Simulation summary

Q: What does PBEsol give for a neutral Cr monovacancy (site 2 of 2) in Ba3Cr2S6 (space group R-3c, rhombohedral) (44-atom supercell) (remark: not the ground state)?
A: The calculated max. energy gap near E_F is 0.675 eV and the calculated HOMO-LUMO energy gap ΔE_HL is 0.000 eV.

Task: estimate the MS-B86bl result for the (001) surface of Ca3CrN3 (space group Cmcm) (12.5 Å film).
Answer: maximum spin magnetic moment on a single atom 0.856 μ_B

Q: What does AM05 give for a Pt-on-Cu substitution in YbPdCu4 (space group F-43m, cubic) (1-in-16 replacement)?
A: The density of states within about 0.4 eV of the Fermi energy is 0.286 states/eV per atom.

Q: What does HSE06 give for Ba4GeBr4 (space group C2/m, monoclinic)?
A: The calculated E_gap is 0.91 eV.

Q: What does PBEsol give for a Ca-on-Ti substitution in beta-Al2TiO5 (1-in-6 replacement)?
A: The energy of substitution is 5.25 eV.

Task: estimate the HSE06 result for Ta2Pt2SiGe (space group Pmn21, orthorhombic).
Answer: cell volume per atom 15.4 Å³/atom

Task: estimate the PBEsol result for Mo substituting for V in ZnV2O4 (space group I41/amd) (1 in 8).
Answer: unit cell dimension a 5.861 Å, length of lattice vector c 8.356 Å, mean dopant–neighbour distance over the 6 closest atoms 2.079 Å and volume change per atom 0.371 %

Q: What does r2SCAN give for a Zr-on-Pu substitution in fcc PuH2 (1-in-8 replacement) (remark: not the ground state)?
A: The density of states within about 0.4 eV of the Fermi energy is 0.803 states/eV per atom, the spin polarization P close to the Fermi level is 82.53 %, the total spin moment m_s of the cell is 38.26 μ_B and the maximum spin magnetic moment on a single atom is 5.355 μ_B.

Task: estimate the r2SCAN result for a Nb-on-Sc substitution (12-fold site) in Sc3Zn9Al2 (space group C2/m, monoclinic) (1-in-6 replacement).
Answer: energy of substitution 1.61 eV

Task: estimate the HSE06 result for a neutral Ti-on-K antisite (site 1 of 2) in K3TiTa2O9 (space group P-3m1) (30-atom cell, from the pure elements) (remark: doubtful: it includes the strain energy of another functional's geometry).
Answer: formation energy E_f -5.62 eV

Q: What does PET-OMat-S+D3(BJ) (machine-learned potential) give for Sb2STe2 (space group P2/m, monoclinic)?
A: The bulk elastic modulus is 33 GPa.

Q: What does HSE06 give for a neutral Se-on-Ag antisite (site 2 of 2) in Rb2Ag2ZrSe2Te2 (space group C2) (36-atom cell)?
A: The calculated max. energy gap near E_F is 1.433 eV, the calculated HOMO-LUMO energy gap ΔE_HL is 0.443 eV, the total spin moment m_s of the cell is 1 μ_B and the maximum spin magnetic moment on a single atom is 0.155 μ_B.

Task: estimate the r²SCAN+SOC result for a neutral Hf monovacancy in HfTiMo2N2 (space group Pm, monoclinic) (24-atom supercell).
Answer: density of states within about 0.4 eV of the Fermi energy 0.400 states/eV per atom

Measurements on PdSn2 (I41/acd) find a volume of 21.37 Å³/atom (diffraction).
Task: estimate the LDA result for PdSn2 (space group Fm-3m, cubic).
Answer: cell volume per atom 22.2 Å³/atom

Q: What does PET-MAD-S 1.6+D3(BJ) (machine-learned potential) give for an Ag-on-Hg substitution (site 3 of 3) in CdHg3ZnS5 (space group Cm, monoclinic) (1-in-9 replacement)?
A: The energy of substitution is 0.66 eV.

Q: What does PBEsol give for MgAgCuIn (space group F-43m)?
A: The cell volume per atom is 17.0 Å³/atom.